Formula	Symmetry	Case	Theory	Remark	Result	experiment
AlB2-type zirconium diboride	-	+2% uniaxial strain along [0001], other dimensions held	MS-PBEl	-	density of states within about 0.2 eV of the Fermi level 0.104 states/eV per atom; energy relative to the unstrained cell 5.066 meV/atom; uniaxial stress, positive in tension 8.065 GPa	-
orthorhombic FePt3B4	Pmm2, #25	on the lattice of FeNi3B4	DFT (PBEsol)	-	density of states within about 0.2 eV of the Fermi level 0.323 states/eV per atom	-
tetragonal ZrFeGa5	P4/mmm, #123	-	r2SCAN meta-GGA	-	formation energy -0.34 eV/atom	-
monoclinic W3VO8	Pm, #6	on the lattice of Ti3VO8	DFT (PBEsol)	-	net magnetic moment 0.08 μB/atom	-
orthorhombic ordered Ta3Te1.5S0.5	Amm2, #38	at 2 GPa	rev-vdW-DF2	-	volume 20.9 Å³/atom	-
monoclinic HfGe2Si3N8	Cc, #9	-	HSE06 hybrid DFT	-	computed band gap 4.53 eV	-
tetragonal Ti2TaSn	P4_2/mmc, #131	-2% biaxial strain in the (001) plane	r2SCAN meta-GGA	-	strain normal to the (001) plane 1.431 %	-
orthorhombic CaB2S4	Cccm, #66	-	DFT (PBEsol)	-	computed smallest direct gap 2.125 eV	-
tetragonal HfRhIn5	P4/mmm, #123	-	MACE-MPA-0 (machine-learned potential)	without LO-TO splitting	highest zone-center phonon frequency 187 cm-1	-
FePt4Zn	P4/mmm	-3% biaxial strain in the (001) plane	r2SCAN meta-GGA	-	net magnetic moment 0.63 μB/atom	-
tetragonal Y2Cu2In	P4/mbm, #127	-	r2SCAN+rVV10	-	computed band gap 0.00 eV	-
orthorhombic IrRuRh4Ni2Al8	Imm2, #44	-	vdW-DF-cx	doubtful: it includes the strain energy of another functional's geometry	formation energy -0.88 eV/atom	-
NbMoIr6	P-6m2	-	PET-OMAD-S (machine-learned potential)	-	lowest optical phonon at the zone centre (negative if imaginary) 100.2 cm⁻¹	-
tetragonal Pb4CaO5	I4/m, #87	-	DFT-LDA	-	computed smallest direct gap 0.553 eV	-
InBr	Cmcm	-3% biaxial strain in the (010) plane	DFT (PBEsol)	without LO-TO splitting	highest zone-center phonon frequency 95 cm-1	-
orthorhombic Pt2Ni3CuAl6	Amm2, #38	-	DFT-LDA	-	density of states within about 0.4 eV of the Fermi level 0.332 states/eV per atom	-
NbGeO4	Cmmm	-1% biaxial strain in the (001) plane	HSE06 hybrid DFT	-	density of states within about 0.2 eV of the Fermi level 0.067 states/eV per atom	-
orthorhombic ordered Cd0.5Zn0.5GeO2	Cmmm, #65	-	DFT (PBEsol)	-	formation energy -0.93 eV/atom	-
monoclinic LiAgSiSSe2	P2_1, #4	-	HSE06 hybrid DFT	-	formation energy -0.72 eV/atom	-
orthorhombic TiTaCu5Pt	Pmm2, #25	-3.6% biaxial strain in the (001) plane	EAM (force field)	-	volume 13.0 Å³/atom	-
orthorhombic ordered VTa0.5Nb0.5O4	Cmm2, #35	spins ferromagnetic	r2SCAN meta-GGA	-	formation energy -2.93 eV/atom	-
cubic TiPdNi4	F-43m, #216	+1.2% uniaxial strain along [001]	r2SCAN meta-GGA	-	density of states within about 0.2 eV of the Fermi level 0.964 states/eV per atom; energy relative to the unstrained cell 1.203 meV/atom; uniaxial stress, positive in tension 2.839 GPa	-
trigonal Cs6OSe2	P-3m1, #164	at 1.5 GPa	mBEEF	-	volume 37.6 Å³/atom	-
K2PdCu2Cl8	C2/m	-	r2SCANh	-	net magnetic moment 0.15 μB/atom	-
orthorhombic MgY2Ag	Amm2, #38	-	OFR2	-	formation energy -0.12 eV/atom	-
triclinic C18H10F6	P-1, #2	at 2 GPa	HSE06+D3	-	computed smallest direct gap 1.925 eV	-
PbCdSTe	R3m	+1.5% biaxial strain in the (0001) plane	HSE06 hybrid DFT	-	lattice constant a 4.315 Å; lattice constant c 40.89 Å; density 7.242 g/cm³; mean distance to the nearest neighbour 2.970 Å; shortest distance from Cd to its first shell of neighbours 2.843 Å; longest distance from Cd to its first shell of neighbours 3.048 Å	-
monoclinic Sb2S3 (antimony trisulfide)	P2_1/m, #11	-	DFT (PBEsol)	-	bulk modulus 28 GPa	Sb2S3 (Pnma): bulk modulus 26.9 GPa (pressure-volume equation of state)
orthorhombic Ba2Mg4CoPt	Amm2, #38	Amm2 order with 44% unlike pairs	HSE06 hybrid DFT	doubtful: it includes the strain energy of another functional's geometry	energy relative to the Amm2 order with 67% unlike pairs 2.532 meV/atom	-
hexagonal CaPt3Si2	P6/mmm, #191	-	r2SCAN meta-GGA	doubtful: two programs disagree under PBEsol	elastic constant C11 207.4 GPa; elastic constant C33 350.9 GPa	-
orthorhombic Nb3VCr2Co2	Cmmm, #65	-	r2SCAN meta-GGA	-	computed band gap 0.00 eV	-
triclinic C26H10N4O4	P-1, #2	-	r2SCAN+D3(BJ)	-	volume 10.8 Å³/atom	-